[HSE12] 4H-zinc sulfide: calculated electronic band gap = 3.80 eV [experimental value: band gap 3.85 eV (4H)]
[SevenNet-0 (machine-learned potential)] Ti3Ir2CuGa2Al in Amm2 (remark: without LO-TO splitting): top zone-centre optical mode = 270 cm⁻¹
[DFT-PBEsol] Cs2Rb2BeAsP in No. 160, +2.25% (0001) biaxial strain (remark: doubtful): static k value = 9.6
[BEEF-vdW] AuAs in Cmcm: mean density of states in a window of roughly ±0.2 eV centred on EF = 0.411 states/eV per atom, mean Fermi speed = 6.030 10⁵ m/s
[SevenNet-0 (machine-learned potential)] SrCa2O3 in Immm: V/N = 16.2 Å^3/atom
[DFT-PBEsol] anti-Ruddlesden–Popper Ca4Bi2O (remark: doubtful): static k value = 33.4
[DFT-PBEsol] RbO2Cl in No. 63, shear strain of +1.8% between the [001] and [100] directions (remark: without LO-TO splitting): top zone-centre optical mode = 804 cm⁻¹
[DFT-PBEsol] Sc4Al3InO12 in P-1: reciprocal of the direction-averaged inverse hole effective mass = 1.850 m_e, Hill shear modulus = 96.56 GPa, E_Hill = 249.3 GPa, highest Gamma-point phonon wavenumber of the calculated cell = 706.3 cm⁻¹, Voigt-Reuss-Hill Poisson ratio ν_VRH = 0.291, longitudinal wave velocity of the polycrystalline aggregate = 8.309 km/s
[GFN1-xTB (tight binding)] Ti3NbC4 in No. 166: V/N = 9.4 Å^3/atom
[DFT-PBEsol] WRu2Si in No. 123: B0 = 312 GPa
[DFT-r2SCAN] FeSi-type ruthenium monosilicide, +1.5% strain applied along the [001] axis: V/N = 13.1 Å^3/atom
[r2SCAN-L] In3AlSe6 in No. 146, +0.75% (0001) biaxial strain: mean density of states in a window of roughly ±0.2 eV centred on EF = 0.087 states/eV per atom
[DFT-PBEsol] Sr2HgF6 in No. 71: Hill shear modulus = 22.96 GPa, E_Hill = 62.93 GPa, highest Gamma-point phonon wavenumber of the calculated cell = 342.6 cm⁻¹, Voigt-Reuss-Hill Poisson ratio ν_VRH = 0.370, longitudinal wave velocity of the polycrystalline aggregate = 4.351 km/s, speed of sound (shear waves, polycrystal) = 1.974 km/s
[DFT-PBEsol] CdTe (cadmium telluride) in No. 36: V/N = 34.2 Å^3/atom [experimental value: CdTe (F-43m): volume 34.01 Å³/atom (diffraction)]
[r2SCAN+SOC] Hf3VC4 in No. 139: mean density of states in a window of roughly ±0.2 eV centred on EF = 0.334 states/eV per atom
[DFT (LDA)] Cd6TeS5 in No. 1 (remark: doubtful: it includes the strain energy of another functional's geometry): enthalpy of mixing ΔH_mix from the P3121 end members CdTe and CdS = 21.19 meV per atom
[DFT (LDA)] Cu2YGaS4 in I-4, on the lattice of Cu2InGaS4: calculated minimum direct band gap = 1.435 eV
[DFT-PBEsol] ZnNi2In in No. 123: mean density of states in a window of roughly ±0.2 eV centred on EF = 0.565 states/eV per atom, mean Fermi speed = 4.704 10⁵ m/s, Hill shear modulus = 48.84 GPa, E_Hill = 132.3 GPa, Voigt-Reuss-Hill Poisson ratio ν_VRH = 0.355, longitudinal wave velocity of the polycrystalline aggregate = 4.823 km/s
[DFT (LDA)] chalcopyrite cadmium tin arsenide, -0.8% (110) biaxial strain: frequency of the lowest Γ-point optical mode (negative values denote imaginary frequencies) = 42.19 cm⁻¹
[SevenNet-l3i5 (machine-learned potential)] Sn3InO in No. 221, +2% biaxial strain parallel to (001), zero out-of-plane strain (remark: without LO-TO splitting): top zone-centre optical mode = 80 cm⁻¹
[DFT-r2SCAN] HfNi4Ga in No. 65: ΔEf = -0.42 eV/atom
[DFT-r2SCAN] Sn2GeSi in No. 25, -0.75% strain applied along the [010] axis: longest Sn–neighbour distance in the first coordination sphere = 2.773 angstrom, mean transverse strain ε_trans = 0.167 %
[DFT-r2SCAN] LiTa3O8 in No. 8: mean high-frequency relative permittivity = 4.075, directionally averaged long-wavelength refractive index = 2.019
[r2SCAN+rVV10] Ta3MnRh4 in No. 139: magnetic moment = 0.45 μB/atom